First-principles data

1. monoclinic BiSbSeS3 (C2/m, monoclinic): HSE06 hybrid DFT calculated band gap Eg 1.37 eV
2. trigonal BeCuSi3 (P3m1, trigonal), no spin: r2SCAN meta-GGA calculated band gap Eg 0.00 eV
3. orthorhombic Cu2BaO4 (Cmmm, orthorhombic): HSE06+D3 calculated band gap Eg 2.70 eV
4. tetragonal GaAgGeSe4 (I-4, tetragonal): r²SCAN+rVV10 calculated band gap Eg 1.66 eV [observed: Ag0.5Ga0.5Ge0.5Se2 (alloy, I-42d): band gap 1.86 eV]
5. Zn16Zr15TiN32 (Pm): r2SCAN meta-GGA calculated band gap Eg 2.59 eV
6. trigonal Al13ScN14 (P3, trigonal): r2SCAN meta-GGA calculated band gap Eg 4.72 eV
7. a-type potassium copper trifluoride (I4/mcm, tetragonal): HSE06 hybrid DFT calculated band gap Eg 4.57 eV
8. (C2H6)(CH4)(HCl)2(PClF2) (P1): HSE06 hybrid DFT calculated band gap Eg 6.82 eV
9. monoclinic Zn5Cd3Br16 (P21/m, monoclinic): HSE06 hybrid DFT calculated band gap Eg 4.17 eV
10. half-Heusler SnIrTi: r2SCAN meta-GGA calculated band gap Eg 0.00 eV
11. CoNi2 (Cmcm): r2SCAN meta-GGA calculated band gap Eg 0.00 eV
12. rhombohedral lithium metavanadate (LiVO3) (R-3, rhombohedral): DD-r²SCANH calculated band gap Eg 4.62 eV [observed: LiVO3 (C2/c): band gap 3.1 eV (powder, 295 K, diffuse reflectance)]
13. hexagonal Ni2Si3 (P63/mmc, hexagonal): r2SCAN meta-GGA calculated band gap Eg 0.00 eV
14. MgOs2O6 (P42/mnm): HSE06 hybrid DFT calculated band gap Eg 1.51 eV
15. cubic NbNOF6 (I213, cubic): HSE06 hybrid DFT calculated band gap Eg 5.38 eV
16. MgBe7Te8 (C2): HSE06 hybrid DFT calculated band gap Eg 2.73 eV